{"compound": "In5AlN4P2", "space_group": "Cm", "method": "PET-OMat-S (machine-learned potential)", "bulk modulus [GPa]": 94}
{"compound": "cubic BaZrO3", "method": "PBEsol", "remark": "without LO-TO splitting", "highest zone-center phonon frequency [cm⁻¹]": 500, "expt.": "highest zone-centre phonon 516 cm⁻¹ (cubic perovskite, single crystal, infrared reflectivity with Kramers-Kronig analysis)"}
{"compound": "ordered W0.25Mo0.75S2", "space_group": "Pmm2", "system": "-1% biaxial strain in the (010) plane", "method": "r2SCAN+D3(BJ)", "volume [Å³ per atom]": 17.6}
{"compound": "MgGeO2", "space_group": "P4mm", "system": "on the lattice of MgSnO2", "method": "rev-vdW-DF2", "mean distance to the nearest neighbour [Å]": 2.023, "mean distance from the Ge site to its 4 nearest neighbours [Å]": 2.137}
{"compound": "Heusler AuCuZn2", "method": "PBE", "volume [Å³ per atom]": 14.7, "expt.": "volume 14.26 Å³/atom (diffraction)"}
{"compound": "Rb4FeSbCl12", "space_group": "P4/mmm", "system": "-3% biaxial strain in the (001) plane", "method": "LDA", "net magnetic moment [μB per atom]": 0.27}
{"compound": "SrPbCl4", "space_group": "R-3m", "method": "PET-MAD-S 1.6 (machine-learned potential)", "remark": "without LO-TO splitting", "highest zone-center phonon frequency [cm⁻¹]": 184}
{"compound": "GeS", "system": "nanosheet", "method": "LDA", "remark": "doubtful: it relaxed to a cell whose proportions differ from the given one's by over 8%", "hole mass (harmonic mean over directions) [m_e]": 0.222}
{"compound": "FeNiB2", "space_group": "Amm2", "system": "+0.75% uniaxial strain along [100]", "method": "PBE", "lattice constant a [Å]": 3.018, "lattice constant b [Å]": 2.903, "lattice constant c [Å]": 7.335, "density [g/cm³]": 7.036, "mean distance to the nearest neighbour [Å]": 1.966, "shortest distance from Fe to its first shell of neighbours [Å]": 2.114}
{"compound": "TaW2", "space_group": "Fmmm", "method": "PET-MAD-S 1.6 (machine-learned potential)", "volume [Å³ per atom]": 16.5}
{"compound": "ordered Nb0.75Ta0.25O2", "space_group": "C222", "system": "at 8 GPa", "method": "PET-OMAD-S (machine-learned potential)", "volume [Å³ per atom]": 11.3}
{"compound": "VCo2NiSi2", "space_group": "Pmn21", "system": "at 2 GPa", "method": "PBE", "longest distance from V to its first shell of neighbours [Å]": 2.852, "change in volume [%]": -0.969}
{"compound": "WTe2", "system": "sheet, +1.6% biaxial strain in its plane", "method": "PBEsol", "electron affinity [eV]": 3.79}
{"compound": "InN", "space_group": "P-6m2", "method": "HSE06", "calculated band gap [eV]": 0.00, "expt.": "InN (P63mc): band gap 0.68 eV (300 K, direct)"}
{"compound": "CuGaSiO4", "space_group": "Cc", "system": "+1% biaxial strain in the (001) plane", "method": "SevenNet-l3i5 (machine-learned potential)", "remark": "doubtful: it relaxed to a cell whose proportions differ from the given one's by over 8%", "energy relative to the unstrained cell [meV/atom]": 0.947, "mean in-plane stress, positive in tension [GPa]": 1.306}
{"compound": "B2 NbRu", "space_group": "Pm-3m", "method": "PBEsol", "volume [Å³ per atom]": 15.4, "expt.": "volume 16.14 Å³/atom (diffraction)"}